Calculations on SiSe2 in C2 (-1% (001) biaxial strain) with DFT-PBEsol yield a hole effective mass (harmonic mean over directions) of 1.086 mₑ, an elastic strain energy of 1.298 meV atom⁻¹ and a mean in-plane stress σ_∥ (positive = tensile) of -0.579 GPa.

With DFT-r2SCAN, we obtain for CaLa2S4 in I-42d (remark: without LO-TO splitting) a maximum zone-center phonon frequency (no LO-TO splitting) of 291 1/cm.

With DFT-r2SCAN, we obtain for cubic K2SnBr6 (under an applied pressure of 2 GPa) a m_e* of 0.28 mₑ.

Calculations on rock-salt PbSe with DFT-PBE yield a V/N of 30.0 Å³/atom. As measured, it has a volume of 28.71 Å³/atom (diffraction).